MgRb2SiTe2Se2 (space group P2_12_12, no. 18), (101) face; HSE06, as a correction to r²SCAN+rVV10; HSE06 ionization potential: 4.29 eV; electron affinity (EA) from the HSE06 hybrid functional: 1.58 eV
Ti6InO4N4 (space group P2_1/m, no. 11); r²SCAN; mean atomic volume: 12.3 Å3/atom
glaserite-type V2ScK3O8; r²SCAN; mean atomic volume: 15.2 Å3/atom [observed: volume = 15.36 Å³/atom (293 K, diffraction)]
Tl3TaTe4 (space group Pnma); HSE; computed smallest direct band-gap energy E_g,dir: 1.88 eV
germanium-I; r²SCAN+rVV10; calculated density: 5.34 g/cm³; ΔE vs. competing phases: -1 meV atom⁻¹; cohesive energy E_c: 4.06 eV/atom [observed: density = 5.36 g/cm³ (diamond, 293 K), cohesive energy = 3.88 eV per atom (diamond type, Born-Haber cycle)]
Ta3ZnTe6 (space group P6_322, no. 182); r²SCAN; net magnetic moment μ: 0.00 Bohr magnetons per atom
CrAlBeO4 (space group P4_122, no. 91); r²SCAN; formation energy per atom: -2.85 eV/atom
Li3PtOHS2 (space group Immm, no. 71); r²SCAN; calculated density: 3.69 g/cm³; ΔE vs. competing phases: 99 meV atom⁻¹; cohesive energy E_c: 3.91 eV/atom
RuReP (space group Pnma, no. 62); r²SCAN; calculated density: 13.33 g/cm³; cohesive energy E_c: 6.09 eV/atom; DOS at E_F: 0.18 per eV per atom
AlMn2C (space group P6_3/mmc, no. 194), (10-10) face; r²SCAN; surface energy σ: 1.71 J/m^2
Pm4O5Se (space group P-3m1, no. 164); an optimally tuned hybrid (PBE-based) (remark: 4f levels left out); computed difference between the minimum direct gap and the fundamental gap with the optimally tuned hybrid functional: 0.36 eV; tuned SR EXX fraction: 36.1 %; Wannier spread Ω of the orbital used for tuning: 2.59 Å²
Ti13P2S27 (space group P1, no. 1); HSE06+D3; net magnetic moment μ: 0.00 Bohr magnetons per atom
SrLaNiSn (space group Pnma), (101) surface; RPBE; RPBE-calculated nitrogen adsorption energy ΔE_N*: -2.18 eV
Si7B5C7 (space group Cm, no. 8); r²SCAN; bulk modulus B_0: 210 GPa
hexagonal zinc sulfide; r²SCANh; net magnetic moment μ: 0.00 Bohr magnetons per atom
silver antimonate (space group Fd-3m, no. 227), (110) face; r²SCAN; ionisation energy: 5.57 eV
Al5NiEr6O18 (space group P-1, no. 2); r²SCAN (remark: 4f moments left out; the magnetic order is undecided); maximum local magnetic moment: 0.86 μ_B; magnetic polarization J: 0.04 T; FM stabilisation energy against the most favourable competing order: 0.0 meV per magnetic atom
Al5Li3Te8 (space group P1, no. 1), (010) face; r²SCAN+rVV10; surface energy σ: 0.47 J/m^2
InTh2Sb (space group Fm-3m, no. 225), (110) face; r²SCAN+rVV10; surface energy σ: 0.88 J/m^2
molybdenum diboride (space group R-3m, no. 166); r²SCAN; formation energy per atom: -0.34 eV/atom [observed: MoB2 (phase not stated): formation enthalpy = -23 kcal/mol (298 K)]
Ac4O5S (space group P-3m1, no. 164); HSE; computed bandgap energy: 4.33 eV
WZn3O6 (space group I-42m, no. 121), (104) face; HSE06, as a correction to r²SCAN+rVV10; HSE06 ionization potential: 8.23 eV; electron affinity (EA) from the HSE06 hybrid functional: 4.66 eV
Cd3I5 (space group P-3m1); DD-RSH-CAM with spin-orbit coupling; offset of the lowest direct gap above the band gap calculated with DD-RSH-CAM: 0.25 eV
SnHgCs2S4 (space group P2_1/c, no. 14); r²SCAN+rVV10; computed bandgap energy: 2.42 eV
CdAg2SiO4 (space group Pc, no. 7); HSE; computed smallest direct band-gap energy E_g,dir: 1.88 eV; computed fundamental gap including spin–orbit effects: 1.71 eV
Mg10ZnO11HF (space group R3m, no. 160); r²SCAN+rVV10, averaged at 300 K; ⟨m_h*⟩: 3.11 mₑ
Cu2ScY (space group Fm-3m, no. 225), (211) face; r²SCAN; vacuum work function: 3.26 eV
Al3GaAuCu3O8 (space group R-3m, no. 166); r²SCAN; net magnetic moment μ: 0.00 Bohr magnetons per atom
Mn4Al3Sn (space group P4/nmm); r²SCAN; maximum local magnetic moment: 3.16 μ_B; magnetic polarization J: 0.00 T; unsigned degree of spin polarisation at E_F: 0.00 %
AgLa2KTe4 (space group P2/m, no. 10); HSE; computed smallest direct band-gap energy E_g,dir: 2.08 eV; computed fundamental gap including spin–orbit effects: 1.57 eV
ZrMgAs2 (space group P6_3mc, no. 186), compare: mixture; GGA-PBEsol; volume V from the PBE functional revised for solids (PBEsol): 20.33 Å3/atom; E_form at the PBEsol level: -0.850 eV/atom
Nb2SiP2 (space group Pmmn, no. 59); r²SCAN; calculated density: 5.91 g/cm³; ΔE vs. competing phases: 21 meV atom⁻¹; cohesive energy E_c: 5.72 eV/atom; DOS at E_F: 0.24 per eV per atom